Calculated properties

Q: What does rVV10 give for PtAg3 (space group Pm-3m)?
A: The volume is 17.5 Å³/atom.

Task: estimate the r2SCAN result for In2Ga2P3Bi (space group Cmm2).
Answer: volume 25.6 Å³/atom

Task: estimate the PBEsol result for GaPt6Nb (space group P4/mmm).
Answer: volume 15.1 Å³/atom

Task: estimate the HSE06 result for Zr2Ta3TiN6 (space group R32).
Answer: volume 10.7 Å³/atom

Task: estimate the SevenNet-0+D3(BJ) (machine-learned potential) result for AsOBr (space group P4/nmm).
Answer: volume 18.6 Å³/atom

Q: What does r2SCAN give for InVF3 (space group Pm-3m) (-3% biaxial strain in the (111) plane)?
A: The volume is 14.3 Å³/atom.

Q: What does MACE-MPA-0+D3(BJ) (machine-learned potential) give for AlGa3NAs3 (space group Pm) (-0.5% biaxial strain in the (001) plane)?
A: The volume is 19.0 Å³/atom.

Task: estimate the PET-OMat-S (machine-learned potential) result for L12 Pt3Cr (space group Pm-3m) (+2.25% biaxial strain in the (110) plane).
Answer: volume 15.4 Å³/atom
Experimentally, unstrained Pt3Cr (Pm-3m) has a volume of 14.52 Å³/atom (diffraction).

Q: What does PET-OMat-S (machine-learned potential) give for AgZn4Y (space group F-43m)?
A: The volume is 17.7 Å³/atom.

Q: What does rev-vdW-DF2 give for CaAg3Ga2 (space group Cmmm) (+2% biaxial strain in the (001) plane)?
A: The volume is 20.4 Å³/atom.

Task: estimate the WC result for K2SCl4 (space group I4/mmm).
Answer: volume 28.6 Å³/atom

Task: estimate the r2SCAN result for IrPtCu (space group P4/nmm).
Answer: volume 13.7 Å³/atom